Computed values

crystal & symmetry & system & lab value & theory & remark & result \\
\hline
strontium indium phosphide SrIn$_{2}$P$_{2}$ & P6$_{3}$/mmc & - & - & r²SCAN & - & shear modulus μ 38 GPa; E 93 GPa \\
silicon monotelluride (SiTe) & Cmc2$_{1}$ & - & - & r2SCAN+rVV10 & - & enthalpy of formation -0.02 eV per atom \\
calcium molybdenum oxide Ca$_{2}$MoO$_{5}$ & C2 & - & - & HSE & - & calculated E$_{gap}$ 4.41 eV \\
A15 Cr$_{3}$Ge & - & - & - & GGA-PBEsol & - & net magnetization 0.00 μB per atom \\
Pb3Ga3TaSi2O14 & P321 & - & - & the RPA on formation and cohesion (on r2SCAN's orbitals) & - & atomisation energy per atom within the random phase approximation (RPA) 5.31 eV per atom; E$_{f}$ (RPA) -2.33 eV per atom \\
BaCuB$_{2}$O$_{5}$ & C2 & - & volume 13.04 Å³/atom (diffraction) & r2SCAN+U+rVV10 & - & volume per atom 12.9 Å³/atom \\
gallium aluminum nitride Ga$_{3}$AlN$_{4}$ & Pm & - & - & r²SCAN & - & net magnetization 0.00 μB per atom \\
Y-Os-Ga compound Y$_{2}$OsGa$_{3}$ & Cm & double counting: fixed, bands: r2scan, kelvin: 600 & - & r2SCAN+DMFT at 600 K with a fixed double counting, paramagnetic & - & gap in the paramagnetic DMFT spectral function 0.0 eV; correlation-induced mass enhancement calculated with DMFT 1.05; γ per formula unit (DMFT) 8.5 mJ/(mol K²); largest long-time local moment (z component, paramagnetic DMFT) 0.08 Bohr magnetons; largest DMFT instantaneous local moment m$_{inst}$ along the spin quantisation axis 1.54 Bohr magnetons \\
rubidium pentafluoroantimonate (Rb$_{2}$SbF$_{5}$) & Cmcm & - & - & HSE & - & calculated E$_{gap}$ 6.12 eV \\
MnCoAl2 & I4/mmm & (101) surface & - & r²SCAN & - & surface energy 1.86 J m-2 \\
tripotassium hydrogen diselenate (K$_{3}$HSe$_{2}$O$_{8}$) & C2/c & - & - & r²SCAN & - & net magnetization 0.00 μB per atom \\
cubic indium(III) arsenide & F$\bar{4}$3m & - & density 5.68 g/cm³ (300 K), cohesive energy 3.1 eV per atom (298 K) & r2SCAN+rVV10 & - & crystal density 5.60 g cm⁻³; crystal binding energy relative to isolated atoms 3.21 eV per atom \\
barium gold oxide BaAuO$_{2}$ & C2/m & - & - & HSE & - & enthalpy of formation -1.45 eV per atom \\
Mg3Hf2Ni2 & Cmmm & - & - & r²SCAN & - & volume per atom 18.8 Å³/atom \\
gold gallium oxide AuGaO$_{2}$ & P6$_{3}$/mmc & - & - & r²SCAN & - & enthalpy of formation -1.33 eV per atom \\
Mn2YGe2 & I4/mmm, tetragonal & - & - & r²SCAN & - & enthalpy of formation -0.59 eV per atom \\
bismuth iron gallium oxide Bi$_{2}$FeGaO$_{6}$ & P1 & - & - & HSE & - & calculated E$_{gap}$ 3.34 eV \\
strontium titanium tantalum oxide Sr$_{3}$Ti$_{6}$Ta$_{2}$O$_{21}$ & P6$_{3}$/mcm & - & - & r2SCAN+U & - & crystal density 5.22 g cm⁻³; energy above the convex hull of competing phases 84 meV/atom; electronic density of states at the Fermi level N(E$_{F}$) 0.31 per eV per atom \\
erbium oxysulfide (Er$_{2}$O$_{2}$S) & P$\bar{3}$m1 & - & - & a photovoltaic cell's simulation (drift-diffusion, with HSE06's gap and AMSET on r2SCAN's bands) & - & η$_{PV}$ (450 nm laser illumination) 0.00 % \\
LaMn4Si2 & Cmmm & no spin & - & r²SCAN & - & shear modulus μ 111 GPa; E 266 GPa \\
SrAs$_{2}$O$_{6}$ & P$\bar{3}$1m & (10$\bar{1}$1)-oriented surface & - & r²SCAN & - & surface energy 0.73 J m-2 \\
strontium calcium antimonide SrCa$_{2}$Sb$_{2}$ & P$\bar{3}$m1 & - & - & r²SCAN & - & crystal density 3.74 g cm⁻³; energy above the convex hull of competing phases -24 meV/atom; crystal binding energy relative to isolated atoms 3.47 eV per atom \\
Mg$_{2}$TeO$_{5}$ & C2/c & - & - & derived from AFQMC on cohesion (with the RPA's size correction) & - & cohesive energy gain due to electron correlation 2.01 eV per atom \\
antifluorite magnesium stannide & - & - & bulk modulus 41 GPa & r²SCAN & - & bulk modulus 46 GPa \\
cesium terbium silver selenide CsTb$_{2}$Ag$_{3}$Se$_{5}$ & Cmcm & - & - & HSE & 4f levels left out & calculated minimum direct band gap 2.06 eV \\
cotunnite-type strontium hydride & - & - & - & r2SCAN+rVV10, harmonic & - & minimum optical phonon frequency at q = 0 (r2SCAN, imaginary given as negative) 80 cm⁻¹; max. phonon frequency at q = 0 (r2SCAN, without NAC) 1094 cm⁻¹; lowest cell-doubling phonon frequency (r2SCAN, negative if imaginary) 56 cm⁻¹; r2SCAN most negative phonon frequency (0 if no imaginary modes) 0 cm⁻¹; max. phonon freq. (r2SCAN) 1135 cm⁻¹; average phonon frequency (r2SCAN) 584 cm⁻¹ \\
Ti-Zn-Sn compound Ti$_{6}$ZnSn & Pm$\bar{3}$ & - & - & r²SCAN & - & enthalpy of formation -0.20 eV per atom \\
potassium scandium oxide KScO$_{2}$ & R$\bar{3}$m & - & - & r²SCAN & - & bulk modulus 109 GPa \\
strontium tungsten nitride SrWN$_{3}$ & C2/m & - & - & HSE & - & calculated E$_{gap}$ 0.55 eV \\
lithium cyanide (LiCN) & Pnma & (110)-oriented surface & - & r²SCAN & - & surface energy 0.21 J m-2 \\
MnGe & P213 & - & bulk modulus 106 GPa (cubic B20, powder, neutron diffraction under pressure) & r²SCAN & - & bulk modulus 78 GPa \\
sillenite-type Bi$_{12}$TiO$_{20}$ & - & (110)-oriented surface & - & r²SCAN & may be polar & surface energy 0.68 J m-2 \\